Simulation summary

- zeta-FeZn13: r²SCAN D(E) averaged from about 0.4 eV below to about 0.4 eV above EF 0.264 states/eV per atom
- Ti7C3N4 (space group #107): PET-OMat-S (machine-learned potential) G_VRH 173.4 GPa, E_VRH 424.3 GPa, stiffness matrix element C11 477.0 GPa, stiffness matrix element C12 160.6 GPa, stiffness matrix element C13 128.5 GPa, stiffness matrix element C33 513.4 GPa
- Cd3HgSe4 (space group R3m): Stillinger-Weber (force field) average volume per atom 27.8 A^3/atom
- GeSi2 (space group #164), -1% (0001) biaxial strain: SevenNet-0 (machine-learned potential) lowest ω_opt(Γ) (< 0 if imaginary) 81.90 cm⁻¹
- WMoSe4 (space group #187), -1.2% (0001) biaxial strain: PBE+D3(BJ) harmonic average of the effective mass of holes over crystal directions 0.968 m_e, strain energy 4.294 meV per atom, average of the two in-plane principal stresses (tension taken as positive) -2.853 GPa
- Na2BiSbTe4 (space group #12): PET-OMat-S (machine-learned potential) lowest ω_opt(Γ) (< 0 if imaginary) 42.15 cm⁻¹
- Mg2Cd2Zn3Se7 (space group #160): SevenNet-0+D3(BJ) (machine-learned potential) bulk modulus K 54 GPa
- HfPd2Te4Se2 (space group #156), -1.6% (0001) biaxial strain: PBE+D3(BJ) D(E) averaged from about 0.2 eV below to about 0.2 eV above EF 0.487 states/eV per atom, strain energy 4.479 meV per atom, average of the two in-plane principal stresses (tension taken as positive) -1.817 GPa
- CuAu-ordered Ga2PAs (space group P-4m2), on the lattice of Al2PAs: PW91+SOC calculated bandgap 0.94 eV [measured: unstrained Ga2PAs (alloy, F-43m): band gap 2.0 eV (300 K)]
- SbI4 (space group Imma): PBE+D3(BJ) cell parameter a 8.413 Å, cell parameter along the b axis 8.540 Å, cell length c 10.71 Å, mass density 5.431 g/cm^3, mean NN distance 3.015 Å
- CoFe (space group P-6m2), -1% biaxial strain in the (0001) plane: MEAM (force field) average volume per atom 11.3 A^3/atom [measured: unstrained CoFe (Pm-3m): volume 11.66 Å³/atom (diffraction)]
- CdSnZn2O4 (space group #12): GGA-PBE mean Cd-site bond distance (CN = 6) 2.385 Å
- In2MnFeO6 (space group #187): GGA-PBEsol (remark: doubtful) D(E) averaged from about 0.2 eV below to about 0.2 eV above EF 0.138 states/eV per atom, near-EF spin polarization -18.47 %
- Mg2SnSiN4 (space group #5): GGA-PBEsol calculated bandgap 2.15 eV
- rock-salt TiN (space group Fm-3m): GGA-PBEsol D(E) averaged from about 0.2 eV below to about 0.2 eV above EF 0.405 states/eV per atom
- monoclinic K2SnBr6, -1.5% (001) biaxial strain, out-of-plane dimension fixed: GGA-PBEsol calculated smallest direct gap 1.672 eV